Simulation summary

According to HSE06 hybrid DFT, the InN (110) surface (F-43m, cubic) (film 5.3 angstroms in thickness) has a computed minimum direct band gap of 1.472 eV. Measurements on bulk InN (zincblende, F-43m) find a band gap of 0.61 eV (direct).

At the GGA-PBEsol level, the (010) surface of SnGe3Se2Te2 (Cm) (10.3 Å film) shows a computed minimum direct band gap of 0.613 eV.

At the optB88-vdW level, a 2D sheet of W2S3Se (C2/m, monoclinic) (1-layer) shows a computed minimum direct band gap of 1.864 eV.

According to LAK, the monoclinic AlGaO3 (100) surface (film 17.7 angstroms in thickness) has a computed minimum direct band gap of 3.848 eV. In the lab, AlGaO3 (alloy, R-3c) shows a band gap of 6.45 eV (film, XPS energy-loss onset).

According to HSE06 hybrid DFT, a (110) thin film of MgO (≈10 Å thick, Mg → Zn substitution at the outermost Mg sites) has a computed minimum direct band gap of 2.671 eV.

According to HSE06 hybrid DFT, the rutile GeO2 (100) surface (P42/mnm, tetragonal) (film 11.2 angstroms in thickness) has a computed minimum direct band gap of 3.546 eV. Measurements on bulk GeO2 (rutile, P42/mnm) find a band gap of 4.6 eV (single crystal, spectroscopic ellipsometry).

At the HSE06@PBE level, the zincblende InP (110) surface (film 6.3 angstroms in thickness) shows a computed minimum direct band gap of 1.742 eV. In the lab, bulk InP (cubic (-43m), F-43m) shows a band gap of 1.35 eV.

At the optB88-vdW level, the cubic Li3Sb (110) surface (film 4.6 angstroms in thickness) shows a computed minimum direct band gap of 0.587 eV. In experiments on Li3Sb (Fm-3m), the smallest direct gap is 3.1 eV (film, optical).

According to LAK, SnHfO4 (I41md, tetragonal) has a computed minimum direct band gap of 3.282 eV.

According to r2SCAN meta-GGA, the AuRbI3 (100) surface (C2/m, monoclinic) (film 11.7 angstroms in thickness) has a computed minimum direct band gap of 0.988 eV.

According to r2SCAN+rVV10, a 2D sheet of SnGeSe4 (C2/m, monoclinic) (1-layer) has a computed minimum direct band gap of 0.606 eV.

At the HSE06 hybrid DFT level, a 2D sheet of SnO (Pmn21, orthorhombic) (1-layer) shows a computed minimum direct band gap of 3.679 eV. In the lab, bulk SnO (P4/nmm) shows a smallest direct gap of 2.5 eV.

According to GLLB-SC, a 2D sheet of ZrHfS4 (C2/m, monoclinic) (2 monolayers) has a computed minimum direct band gap of 2.137 eV.

According to GGA-PBE, the chalcopyrite AlCuTe2 (110) surface (film 10.8 angstroms in thickness) has a computed minimum direct band gap of 1.296 eV. In the lab, bulk AlCuTe2 (I-42d) shows a band gap of 2.06 eV.

At the r2SCAN+D3(BJ) level, β-InSe (P63/mmc, hexagonal) shows a computed minimum direct band gap of 0.875 eV. In experiments on InSe (P63/mmc), the band gap is 1.34 eV (as the energy of the lowest free exciton, at 17 K, by optical absorption, on a single crystal).

At the HSE06@PBE level, Sn2Ge2SeTe3 (Cm, monoclinic) shows a computed minimum direct band gap of 0.698 eV.